First-principles data

r²SCAN predicts that monoclinic La2Ir2RhHg [C2/m] has a volume of 20.2 Å³/atom. BEEF-vdW gives Co on the Fe site (8-fold site) in monoclinic Fe3Ni [P2/m] (8.33% Co substitution) a density of states within about 0.4 eV of the Fermi level of 0.902 states/eV per atom, a spin polarisation near the Fermi level of -55.79 %, a net spin moment of the cell of 33.1 μB and a largest spin moment on one atom of 2.620 μB. rVV10 predicts that cubic Mn7FeAl8 [Fd-3m] (two solute atoms far from each other) has a density of states within about 0.4 eV of the Fermi level of 0.901 states/eV per atom, a spin polarisation near the Fermi level of -68.49 %, a net spin moment of the cell of 26.34 μB and a largest spin moment on one atom of 2.186 μB. r2SCAN+rVV10 predicts that a neutral O vacancy in tetragonal LiGaO2 [I-42d] (32-site supercell, all Δμ = 0 relative to the elemental phases) (remark: doubtful: it includes the strain energy of another functional's geometry) has a defect formation energy of 4.65 eV. r²SCAN gives tetragonal Mg4Cu5Zn [P4/mmm] a density of states within about 0.4 eV of the Fermi level of 0.271 states/eV per atom. MACE-MPA-0 (machine-learned potential) gives monoclinic AlGa3O4 [C2] a transverse speed of sound in a polycrystal of 2.970 km/s and an elastic Debye temperature of 416.1 K. HISS predicts that the (100) facet of monoclinic Sc2Al3Ge2 [C2/m] (film 9.6 angstroms in thickness) (remark: doubtful: it includes the strain energy of another functional's geometry) has a surface energy of 1.31 J/m2. HSE03+SOC predicts that D011 NiAl3 has a density of states within about 0.4 eV of the Fermi level of 0.243 states/eV per atom. HSE06+BSE gives tetragonal Ba3PbO4 [P4mm] a binding energy of the lowest direct exciton of 0.496 eV, an energy of the lowest bright exciton of 2.809 eV and a refractive index at 589 nm with excitons of 2.421. rVV10 predicts that trigonal Zr2SnPtSe8 [P3m1] has a density of states within about 0.4 eV of the Fermi level of 0.189 states/eV per atom. GGA-PBEsol predicts that orthorhombic Ni5Ag3 [Cmmm] has a volume of 12.7 Å³/atom. r²SCAN predicts that monoclinic Mg3ZnMo4O16 [C2] has a volume of 10.9 Å³/atom. vdW-DF2 gives the (001) facet of tetragonal ZrCoGe [P4/nmm] (film 12.8 angstroms in thickness) a surface energy of 1.05 J/m2. vdW-DF3-opt2 gives the (010) facet of monoclinic Sr2AgAl [P21/m] (film 11.6 angstroms in thickness) a density of states within about 0.2 eV of the Fermi level of 0.741 states/eV per atom. GGA-PBEsol gives tetragonal Mg2AgAlSe4 [I-42m] a volume of 25.1 Å³/atom. HSE06 gives the (001) facet of scheelite RbReO4 (film 16.2 angstroms in thickness) a computed band gap of 5.96 eV. GGA-PBEsol predicts that the (010) facet of orthorhombic HfGeO4 [Cmmm] (film 6.6 angstroms in thickness) has a surface energy of 1.01 J/m2. r2SCAN+rVV10 predicts that monoclinic YMoN3 [P21/m] has a volume of 15.2 Å³/atom. OFR2 gives the (11-20) facet of rhombohedral CuGePSe [R3m] (film 17.3 angstroms in thickness) a work function of 4.68 eV. vdW-DF-cx predicts that monoclinic MnRuBi3P [Pm] (remark: not the ground state) has a net moment of 0.51 μB/atom. r2SCAN+rVV10 predicts that Hf on the W site (site 2 of 7) in orthorhombic W13Cr3 [Amm2] (1 out of 26) has a density of states within about 0.4 eV of the Fermi level of 0.464 states/eV per atom. GGA-PBEsol gives a neutral Ca vacancy (13-fold site) in tetragonal Ca2LaCu [P4mm] (32 atoms/cell) a density of states within about 0.4 eV of the Fermi level of 1.155 states/eV per atom. r²SCAN predicts that Na on the La site in orthorhombic La2Cu2O5 [Pbam] (1 out of 8) has a lattice constant a of 5.450 Å, a lattice constant b of 10.50 Å, a lattice constant c of 3.852 Å, a mean distance from the doped site to its 10 nearest neighbours of 2.768 Å and a change in volume per atom of -0.884 %. MACE-MPA-0 (machine-learned potential) gives Y5Ru4Ni [P4/mmm] (remark: without LO-TO splitting) a top optical phonon of 184 cm-1. LDA predicts that a neutral Hf-on-Ru antisite in cubic HfCrRuAl [F-43m] (32-site supercell, all Δμ = 0 relative to the elemental phases) (remark: doubtful: it includes the strain energy of another functional's geometry) has a defect formation energy of 1.69 eV. r²SCAN predicts that the (100) facet of tetragonal Ti5In2Bi [I4/mmm] (film 10.4 angstroms in thickness) has a mean distance to the nearest neighbour of 2.892 Å, a distance between the film's outermost nuclei of 8.811 Å and a shortest distance between two atoms of 2.811 Å. EAM (force field) predicts that the (110) surface of Ti3WNi2 [P4/mmm] (6.6 Å film) has a surface energy of 1.75 J/m2. r2SCAN+D3(BJ)+SOC gives the (100) surface of Sc2Cu2In [P4/mbm] (10.7 Å film) a work function of 3.52 eV. In experiments on CoNi (alloy, Fm-3m), the saturation moment per atom is 1.235 μB (magnetic induction). LDA gives trigonal CoNi [P-3m1] a net moment of 1.16 μB/atom. r2SCAN+D4 gives the (11-20) facet of rhombohedral KBiSeTe [R3m] (film 10.9 angstroms in thickness) an ionization energy of 4.55 eV. TASK predicts that Pb on the Sn site in hexagonal LaAg2Sn [P63/mmc] (1 out of 8) has a density of states within about 0.4 eV of the Fermi level of 0.526 states/eV per atom. r²SCAN predicts that Bi on the Sn site (6-fold site) in rhombohedral Sn4SbP2 [R-3m] (1 out of 16) has a lattice constant a of 4.129 Å, a lattice constant c of 36.39 Å, a mean distance from the doped site to its 6 nearest neighbours of 3.055 Å and a change in volume per atom of 1.074 %.